Al2AsSb (I-42d) was studied in LDA, where its elastic Debye temperature equals 337.6 K.
Cd2 Pb1 S1 Se2 (#8) was studied in r2SCAN (remark: doubtful), where its hole mass (harmonic mean over directions) equals 0.977 m_e.
Cl6 Na1 Rb1 Sr2 (#146) was studied in PET-OMAD-S (machine-learned potential) (remark: without LO-TO splitting), where its top optical phonon equals 232 cm-1.
Within r2SCAN, Ag1 Ga1 Ti1 (#129) is found to have a phonon-limited resistivity at 300 K of 62.8 μΩ cm.
Ag4 Ba3 Se6 Sr1 (#8) ((100)-plane biaxial strain: -1.5%) was studied in PBEsol (remark: without LO-TO splitting), where its top optical phonon equals 180 cm-1.
Within PBEsol, Cu2InBTe2Se2 (P1) is found to have a volume of 22.5 Å³/atom.
Within HSE06, RhPdZnAl (P4mm) (+3% uniaxial strain along [110]) is found to have a density of states within about 0.2 eV of the Fermi level of 0.213 states/eV per atom, a mean Fermi velocity of 8.216 10⁵ m/s, an energy relative to the unstrained cell of 8.879 meV/atom and a uniaxial stress, positive in tension of 6.836 GPa.
TiPdRhGa (I-4m2) was studied in PET-OMAD-S (machine-learned potential), where its lowest optical phonon at the zone centre (negative if imaginary) equals 120.4 cm⁻¹.
Within MACE-MPA-0 (machine-learned potential), Ag1 In2 P1 S2 (#119) is found to have a lowest optical phonon at the zone centre (negative if imaginary) of 44.35 cm⁻¹.
Hg3ZnS2Te2 (Pmm2) was studied in Stillinger-Weber (force field) (remark: without LO-TO splitting), where its top optical phonon equals 409 cm-1.
Mo1 Ni1 Si1 (#74) was studied in LDA (remark: doubtful: it includes the strain energy of another functional's geometry), where its energy of formation equals -0.55 eV/atom.
Within rVV10, Sr2SI2 (R-3m) (remark: without LO-TO splitting) is found to have a top optical phonon of 214 cm-1.
When Hf1 O3 Sr1 (Pnma) is measured, the band gap is 6.1 eV (film, spectroscopic ellipsometry). Within DD-r2SCANH, Hf1 O3 Sr1 (#63) (in the SrPtO3 lattice) is found to have a calculated smallest direct gap of 5.857 eV.
Rb4HCl2Br (P2/m) (-0.5% uniaxial strain along [100]) was studied in evGW@r2SCAN, where its calculated smallest direct gap equals 7.173 eV.
Within MACE-MPA-0 (machine-learned potential), Ba1 I1 Pt1 Sr1 (#11) is found to have an energy of formation of -1.17 eV/atom.
Within PBEsol, B1 C1 La4 Pd2 Zn2 (#139) (-2.4% axial strain in the [100] direction) is found to have a density of states within about 0.2 eV of the Fermi level of 0.669 states/eV per atom, an energy relative to the unstrained cell of 1.990 meV/atom and a uniaxial stress, positive in tension of -1.093 GPa.
Within HSE06+D3(BJ), Al4 C1 Cl6 O1 (#160) is found to have a lowest optical phonon at the zone centre (negative if imaginary) of -97.95 cm⁻¹.
Within mTASK, Ag1 Ga1 Ge1 O4 (#82) (in the AgAlGeO4 lattice) is found to have a calculated band gap of 2.60 eV.
Zr3AgZn2 (P4/mmm) (-1.6% biaxial strain in the (001) plane) was studied in r2SCAN, where its volume equals 18.8 Å³/atom.
Within HSE06+D3, ordered AlSe0.5S0.5 (#156) is found to have a volume of 23.7 Å³/atom.
Within SevenNet-0 (machine-learned potential), Fe6ZnGe (P4/mmm) (+1.6% biaxial strain in the (001) plane, other dimensions held) is found to have a lowest optical phonon at the zone centre (negative if imaginary) of 52.50 cm⁻¹.
Al1 Au1 Pd1 Zr1 (#44) was studied in r2SCAN, where its volume equals 17.3 Å³/atom.
Within PBEsol, Cu2 Hg2 In2 S3 Te3 (#1) is found to have a transverse speed of sound in a polycrystal of 1.732 km/s and an elastic Debye temperature of 194.4 K.
Within LDA, O5 Pb4 S3 (#1) is found to have a calculated band gap of 0.00 eV.
Ni1 P1 Ta1 (#194) was studied in LDA, where its density of states within about 0.2 eV of the Fermi level equals 0.333 states/eV per atom.
Within PBEsol, CsGeF3 (R3c) is found to have an elastic Debye temperature of 120.9 K.
ordered In0.75Al0.25As (#6) was studied in CHGNet 0.3.0 (machine-learned potential), where its lowest optical phonon at the zone centre (negative if imaginary) equals 24.69 cm⁻¹.
Within r2SCAN, Bi1 Cu2 O6 Y1 (#146) (remark: doubtful) is found to have a mean electron mass of 1.07 m_e.
Ge1 Nb4 Sc4 Sn3 (#107) was studied in PET-OMAD-S (machine-learned potential), where its volume equals 20.4 Å³/atom.
Be1 Cd4 Mg1 S2 Se4 (#8) was studied in PET-OMat-S (machine-learned potential), where its energy of formation equals -0.74 eV/atom.
Within PBEsol, NaAgHgGeSSe3 (P1) (+1% biaxial strain in the (010) plane) is found to have an energy relative to the unstrained cell of 0.444 meV/atom and a mean in-plane stress, positive in tension of 0.274 GPa.
Within vdW-DF2, Ag1 Cl6 Na1 Sr2 (#146) is found to have an energy of formation of -2.25 eV/atom.